crystal	space group	case	experiment	theory	remark	result
Ti4AlSi3	I4/mmm, #139	gallium incorporated on the silicon sublattice (Ga_Si) (next to 2 Al, 2 Si and 8 Ti), 1/12 substitution	-	rev-vdW-DF2	doubtful: it includes the strain energy of another functional's geometry	substitutional energy 0.14 eV
Pb2SnTiO6	I4/m, #87	(100) face, t_film = 5.7 Å	-	DFT (PBE)	-	theoretical smallest direct gap 2.431 eV
r-boron nitride	R3m, #160	-	-	non-SCC DFTB+LJ (tight binding)	-	harmonic average of the effective mass of holes over crystal directions 0.974 m_0
ScInAlN3	P3m1, #156	(11-20) face, t_film = 7.8 Å	-	DFT (PBEsol)	-	CBM depth below vacuum 3.81 eV
MgZnSe2	P3m1, #156	-	-	DFT (PBEsol)	-	unit-cell edge length a 4.086 Å; c lattice constant 6.711 Å; density ρ 4.238 g/cm3; mean nearest-neighbor separation 2.475 Å; average bond length from Se to its 4 closest atoms 2.508 Å
zinc-blende AlP	F-43m	(110) surface, 9.6 Å film	-	hybrid DFT (HSE06)	-	CBM depth below vacuum 4.54 eV
Pb5Se4Te	C2/m	neutral Se vacancy (site 1 of 2), 30-atom cell, from the pure elements	-	PET-OMat-S (machine-learned potential)	-	formation energy E_f 2.10 eV
GeSb2SeTe3	R3m, #160	neutral selenium-site vacancy (V_Se), 28-atom supercell, referenced to the pure elements	-	rev-vdW-DF2	-	formation energy E_f 1.55 eV
Na3SbS4 (sodium thioantimonate)	I-43m, #217	(001) face, t_film = 17.8 Å	-	DFT (LDA)	-	theoretical smallest direct gap 1.891 eV
NiB (nickel monoboride)	Cmcm, #63	-	a = 2.925, b = 7.396, c = 2.966 Å (diffraction, on the paper's own axes), density = 7.13 g/cm³ (CrB type)	DFT (PBE)	-	unit-cell edge length a 2.948 Å; b-axis lattice constant 7.362 Å; c lattice constant 2.982 Å; density ρ 7.132 g/cm3; mean nearest-neighbor separation 1.947 Å; minimum distance between any two atoms 1.787 Å
HfPtSi	Pnma, #62	neutral silicon-site vacancy (V_Si), 24-atom supercell, referenced to the pure elements	-	SevenNet-l3i5 (machine-learned potential)	-	formation energy E_f 1.94 eV
Hg2ZnTe3	Cc, #9	-	-	PBE+D3	doubtful: it includes the strain energy of another functional's geometry	ΔH_f -0.20 eV atom⁻¹
YTiGe	P4/nmm, #129	(100) face, t_film = 4.0 Å	-	PET-OMat-S (machine-learned potential)	-	E_surf 1.37 J/m²
TiGa3	Pm-3m	(111) surface, 6.8 Å film	-	DFT (LDA)	-	work function Φ 4.51 eV
B4C (boron carbide)	Cm, #8	-	-	MACE-MPA-0 (machine-learned potential)	-	volume per atom 7.3 Å³/atom
FeCo2Pt	C2/m, #12	(010) face, t_film = 6.4 Å	-	DFT (LDA)	-	E_surf 2.79 J/m²
Ag2Cd	Immm	-	-	PET-OMat-S (machine-learned potential)	-	ΔH_f -0.06 eV atom⁻¹
FeB-type manganese monoboride	Pnma, #62	(001) face, t_film = 8.2 Å	-	DFT (PBE)	-	density of states N(E) averaged over approximately E_F ± 0.2 eV 0.655 states/eV per atom; spin polarization near the Fermi level 30.00 %; maximum atom-resolved spin moment 2.405 Bohr magnetons
β-silicon nitride	P6_3/m, #176	(0001) face, t_film = 4.4 Å	-	DFT (LDA)	-	ionization potential (IP) 6.10 eV
Hf2N2S	P-3m1	-	-	DFT (PBE)	-	theoretical widest band gap in the vicinity of the Fermi level 0.888 eV; theoretical gap between the highest occupied and lowest unoccupied levels 0.888 eV
Hf2TiCN2	Imm2	-	-	WC	-	density of states N(E) averaged over approximately E_F ± 0.4 eV 0.304 states/eV per atom
Pt3CuAl4	R3, #146	-	-	revPBE	doubtful: it includes the strain energy of another functional's geometry	ΔH_f -0.85 eV atom⁻¹
YGa3Sc6N10	Pm, #6	-	-	AM05	-	harmonic average of the effective mass of holes over crystal directions 0.476 m_0
Ir3Rh	C2/m, #12	(010) face, t_film = 8.1 Å	-	DFT (r2SCAN)	-	density of states N(E) averaged over approximately E_F ± 0.2 eV 1.226 states/eV per atom